When rutile tin dioxide (-1% biaxial strain in the (001) plane) is calculated with PBEsol, the elastic modulus C$_{13}$ is 155.6 GPa, the elastic modulus C$_{33}$ is 408.0 GPa, the elastic modulus C$_{44}$ is 93.69 GPa, the strain energy E$_{s}$ is 2.451 meV atom⁻¹, the mean in-plane normal stress in the tension-positive convention is -3.036 GPa and the isotropic Poisson ratio (VRH) is 0.311. As measured, unstrained SnO2 (P42/mnm) has a C13 of 155.5 GPa (single crystal), a C44 of 103 GPa (single crystal, ultrasonic pulse superposition) and a Poisson's ratio of 0.29 (298 K). As measured, unstrained SnO2 (cassiterite (rutile structure), P42/mnm) has a C33 of 449.6 GPa (298 K).
We ran PBEsol on WP (space group I41md) and found that its elastic modulus C$_{13}$ is 187.7 GPa, its elastic modulus C$_{33}$ is 347.9 GPa, its elastic modulus C$_{44}$ is 116.6 GPa, its isotropic Poisson ratio (VRH) is 0.295, its longitudinal wave speed c$_{L}$ in a polycrystal is 5.852 km s⁻¹ and its isotropic aggregate V$_{S}$ is 3.155 km s⁻¹.
When TaMoCS (space group P3m1) is calculated with PBEsol, the elastic modulus C$_{13}$ is 162.3 GPa, the elastic modulus C$_{33}$ is 517.3 GPa, the elastic modulus C$_{44}$ is 212.8 GPa, the c-axis Drude plasma frequency is 4.743 eV, the directionally averaged resistivity–mean free path product is 10.05 10⁻¹⁶ Ω m² and the ρλ perpendicular to the c-axis is 9.189 10⁻¹⁶ Ω m².
When anti-CdCl2-type caesium oxide (space group R$\bar{3}$m, #166) is calculated with PBEsol, the elastic modulus C$_{13}$ is 2.21 GPa, the elastic modulus C$_{33}$ is 5.13 GPa, the elastic modulus C$_{44}$ is 1.04 GPa and the isotropic Poisson ratio (VRH) is 0.280.
We ran PBEsol on Pb3CdSe4 (space group R-3m) and found that its elastic modulus C$_{13}$ is 45.78 GPa, its elastic modulus C$_{33}$ is 80.57 GPa, its elastic modulus C$_{44}$ is 32.30 GPa, its isotropic Poisson ratio (VRH) is 0.317, its longitudinal wave speed c$_{L}$ in a polycrystal is 3.329 km s⁻¹ and its isotropic aggregate V$_{S}$ is 1.723 km s⁻¹.
We ran PBEsol on PdNiSn$_{2}$ (space group P$\bar{3}$m1, #164) and found that its elastic modulus C$_{13}$ is 96.80 GPa, its elastic modulus C$_{33}$ is 199.0 GPa, its elastic modulus C$_{44}$ is 75.77 GPa, its Drude plasma energy ħω_p averaged over directions is 6.883 eV, its unscreened plasma energy in the basal plane is 7.734 eV and its c-axis Drude plasma frequency is 4.742 eV.
We ran PBEsol on TaVW$_{2}$ (space group P4/mmm, #123) and found that its elastic modulus C$_{13}$ is 193.5 GPa, its elastic modulus C$_{33}$ is 399.3 GPa, its elastic modulus C$_{44}$ is 73.41 GPa, its Drude plasma energy ħω_p averaged over directions is 7.818 eV, its unscreened plasma energy in the basal plane is 7.802 eV and its c-axis Drude plasma frequency is 7.850 eV.
We ran PBEsol on BaAlGeH (space group P3m1, #156) (+2% biaxial strain in the (0001) plane) and found that its elastic modulus C$_{13}$ is 22.39 GPa, its elastic modulus C$_{33}$ is 56.19 GPa, its elastic modulus C$_{44}$ is 42.40 GPa, its strain energy E$_{s}$ is 6.593 meV atom⁻¹, its mean in-plane normal stress in the tension-positive convention is 2.529 GPa and its isotropic Poisson ratio (VRH) is 0.166.
We ran PBEsol on hexagonal La2O2S (space group P-3m1) and found that its elastic modulus C$_{13}$ is 73.26 GPa, its elastic modulus C$_{33}$ is 166.3 GPa, its elastic modulus C$_{44}$ is 64.48 GPa, its isotropic Poisson ratio (VRH) is 0.288, its longitudinal wave speed c$_{L}$ in a polycrystal is 5.504 km s⁻¹ and its isotropic aggregate V$_{S}$ is 3.005 km s⁻¹.
When TaHfC$_{2}$ (space group P4/mmm, #123) (on the lattice of TaNbC2) is calculated with LDA, the elastic modulus C$_{13}$ is 143.2 GPa, the elastic modulus C$_{33}$ is 871.7 GPa, the elastic modulus C$_{44}$ is 209.0 GPa, the isotropic Poisson ratio (VRH) is 0.224, the longitudinal wave speed c$_{L}$ in a polycrystal is 7.019 km s⁻¹ and the isotropic aggregate V$_{S}$ is 4.184 km s⁻¹.
When AlTaCN (space group P3m1, #156) is calculated with PBEsol, the elastic modulus C$_{13}$ is 130.3 GPa, the elastic modulus C$_{33}$ is 350.8 GPa, the elastic modulus C$_{44}$ is 53.01 GPa, the Drude plasma energy ħω_p averaged over directions is 2.915 eV, the unscreened plasma energy in the basal plane is 3.182 eV and the c-axis Drude plasma frequency is 2.292 eV.
When NbTiCN (space group P3m1) is calculated with PBEsol, the elastic modulus C$_{13}$ is 108.2 GPa, the elastic modulus C$_{33}$ is 733.6 GPa, the elastic modulus C$_{44}$ is 52.36 GPa, the Drude plasma energy ħω_p averaged over directions is 3.771 eV, the unscreened plasma energy in the basal plane is 4.082 eV and the c-axis Drude plasma frequency is 3.052 eV.
When D022 titanium trialuminide is calculated with r2SCAN, the elastic modulus C$_{13}$ is 49.76 GPa, the elastic modulus C$_{33}$ is 236.4 GPa, the elastic modulus C$_{44}$ is 104.4 GPa, the Drude plasma energy ħω_p averaged over directions is 4.412 eV, the unscreened plasma energy in the basal plane is 4.543 eV and the c-axis Drude plasma frequency is 4.136 eV. In experiments on it, the C13 is 45.5 GPa (tetragonal, single crystal), the C33 is 217.5 GPa (tetragonal, single crystal) and the C44 is 92 GPa (tetragonal, single crystal).
We ran PBEsol on ordered Ta$_{0.5}$Nb$_{0.5}$C (space group P$\bar{3}$m1, #164) and found that its elastic modulus C$_{13}$ is 192.9 GPa, its elastic modulus C$_{33}$ is 654.4 GPa, its elastic modulus C$_{44}$ is 140.2 GPa, its Drude plasma energy ħω_p averaged over directions is 4.731 eV, its unscreened plasma energy in the basal plane is 4.349 eV and its c-axis Drude plasma frequency is 5.414 eV.
We ran PBEsol on AuAg2Sn (space group P-6m2) and found that its elastic modulus C$_{13}$ is 82.76 GPa, its elastic modulus C$_{33}$ is 150.1 GPa, its elastic modulus C$_{44}$ is 9.14 GPa, its Drude plasma energy ħω_p averaged over directions is 8.254 eV, its unscreened plasma energy in the basal plane is 8.654 eV and its c-axis Drude plasma frequency is 7.388 eV.
When TiTaCN (space group P4/mmm, #123) is calculated with PBEsol, the elastic modulus C$_{13}$ is 122.5 GPa, the elastic modulus C$_{33}$ is 732.7 GPa, the elastic modulus C$_{44}$ is 171.6 GPa, the isotropic Poisson ratio (VRH) is 0.225, the longitudinal wave speed c$_{L}$ in a polycrystal is 7.673 km s⁻¹ and the isotropic aggregate V$_{S}$ is 4.574 km s⁻¹.